Simulation summary

Within DFT-LDA, VKSe2 (P6_3/mmc, hexagonal) is found to have an elastic constant C13 of 32.68 GPa, an elastic constant C33 of 151.7 GPa, an elastic constant C44 of 44.38 GPa, a Poisson's ratio (Hill average) of 0.232, a longitudinal speed of sound in a polycrystal of 4.958 km/s and a transverse speed of sound in a polycrystal of 2.930 km/s.
Within GGA-PBEsol, InGaFe (Pmmm, orthorhombic) (collinear AFM, moments changing sign from one (001) plane to the next) is found to have a lattice constant a of 2.754 Å, a lattice constant b of 4.065 Å, a lattice constant c of 4.525 Å, a density of 7.881 g/cm³ and a mean distance to the nearest neighbour of 2.519 Å.
Al2AuPd6 (Fmmm, orthorhombic) was studied in HSE, where its volume equals 14.9 Å³ per atom.
Within GGA-PBEsol, Rb2Te5 (C2/m, monoclinic) is found to have a volume of 37.8 Å³ per atom.
SnAl2CdO6 (P-3m1, trigonal) (+1% isotropic strain within the (0001) plane) was studied in HSE, where its computed smallest direct gap equals 0.315 eV.
Within DFT-LDA, Zn2UGe2 (I4/mmm, tetragonal) (remark: doubtful: it includes the strain energy of another functional's geometry) is found to have a formation energy of -0.03 eV per atom.
Within PET-OMat-S (machine-learned potential), Ir5Sc4Y (P4/mmm, tetragonal) (under biaxial strain of +2.4% in the (001) plane, other dimensions fixed) is found to have an energy relative to the unstrained cell of 19.74 meV/atom and a mean in-plane stress, positive in tension of 7.128 GPa.
Zr5Sb4 (P63/mcm) (-2% biaxial strain in the (11-20) plane) was studied in GGA-PBEsol (remark: doubtful), where its energy relative to the unstrained cell equals 11.54 meV/atom.
Within r²SCAN, ScTe2 (Immm, orthorhombic) (ε_[010] = +1%, uniaxial) is found to have a longest distance from Sc to its first shell of neighbours of 3.213 Å and a mean transverse strain of -0.218 %.
Within GGA-PBEsol, NbMoHf (I4mm, tetragonal) is found to have a formation energy of -0.05 eV per atom.
CdTe (R3m) was studied in DFT-LDA, where its elastic constant C33 equals 76.02 GPa, its elastic constant C44 equals 12.66 GPa, its Poisson's ratio (Hill average) equals 0.350, its longitudinal speed of sound in a polycrystal equals 3.309 km/s, its transverse speed of sound in a polycrystal equals 1.588 km/s and its elastic Debye temperature equals 164.8 K. Experiment gives CdTe (F-43m) a Poisson's ratio of 0.4. Experiment gives CdTe (cubic, F-43m) a Debye temperature of 162 K (300 K). Experiment gives CdTe (zincblende, F-43m) a longitudinal speed of sound of 3.35 km/s and a transverse speed of sound of 1.7 km/s (300 K).
Within PET-OMAD-S (machine-learned potential), Al2TaHf3C2 (P-6m2, hexagonal) is found to have a transverse speed of sound in a polycrystal of 2.995 km/s and an elastic Debye temperature of 394.4 K.
RhTl2F6 (Fm-3m, cubic) (ε_[110] = -2%, uniaxial) was studied in GGA-PBEsol, where its density of states within about 0.2 eV of the Fermi level equals 0.764 states/eV per atom, its spin polarisation near the Fermi level equals -88.83 %, its largest spin moment on one atom equals 0.523 μB, its energy relative to the unstrained cell equals 0.353 meV/atom and its uniaxial stress, positive in tension equals -0.379 GPa.
Al5Ni4Pt (P4/m, tetragonal) (under biaxial strain of -3% in the (001) plane, other dimensions fixed) was studied in rMS-RPBEl, where its computed band gap equals 0.00 eV.
Within HSE, Sc3Ga2N5 (I4/mmm, tetragonal) is found to have a volume of 10.7 Å³ per atom.
Within r²SCAN, CoMg3O6 (R-3, rhombohedral) (lattice parameters set to Mg3IrO6 values) is found to have a magnetic moment of 0.30 μB per atom.
Within HSE, GaBa (P-1, triclinic) is found to have a density of states within about 0.2 eV of the Fermi level of 0.480 states/eV per atom.
Ru3V (Pm-3m, cubic) was studied in RPA@PBEsol (remark: doubtful: it includes the strain energy of another functional's geometry), where its formation energy equals -0.08 eV per atom.
Cu3Ti2 (I4/mmm, tetragonal) was studied in DFT-LDA (remark: doubtful), where its volume equals 12.9 Å³ per atom. Experimentally, Cu3Ti2 (I4/mmm) has a volume of 13.77 Å³/atom (diffraction).
Within GGA-PBEsol, VCsI6 (F-43m, cubic) is found to have a density of states within about 0.2 eV of the Fermi level of 1.114 states/eV per atom, a spin polarisation near the Fermi level of 59.22 % and a largest spin moment on one atom of 0.922 μB.
Within HSE06+D3, CS14 (R-3m, rhombohedral) is found to have a computed band gap of 3.63 eV.
Al2Ir3Ta (P4/mmm, tetragonal) was studied in PET-MAD-S 1.6 (machine-learned potential), where its volume equals 14.3 Å³ per atom.
Co6HfGe6 (P6/mmm, hexagonal) (+1.6% isotropic strain within the (10-10) plane) was studied in GGA-PBEsol, where its density of states within about 0.4 eV of the Fermi level equals 0.744 states/eV per atom, its energy relative to the unstrained cell equals 8.307 meV/atom and its mean in-plane stress, positive in tension equals 6.344 GPa.
Co7Cr (P4/mmm, tetragonal) (under biaxial strain of +3% in the (001) plane, other dimensions fixed) was studied in GGA-PBEsol (remark: doubtful), where its magnetic moment equals 0.97 μB per atom.